Simulation summary

crystal, symmetry, system, theory, result, experiment
Ga₂NP, P3m1, -3% biaxial strain in the (0001) plane, PBE, "density of states within about 0.2 eV of the Fermi level 0.095 states/eV per atom; energy relative to the unstrained cell 21.55 meV/atom; mean in-plane stress, positive in tension -7.120 GPa", -
B2 MnNi, Pm-3m, -, CHGNet 0.3.0 (machine-learned potential), volume 12.4 Å³ per atom, volume 13.23 Å³/atom (diffraction)
TaVN₂, P3m1, -, PBE, volume 11.9 Å³ per atom, -
TiSSe, P3̄m1, -, PBE+D3(BJ), density of states at the Fermi level 0.282 states/eV per atom; shear modulus (Hill average) 18.97 GPa; Young's modulus (Hill average) 49.84 GPa; elastic constant C11 134.7 GPa; elastic constant C12 45.20 GPa; elastic constant C13 19.49 GPa, -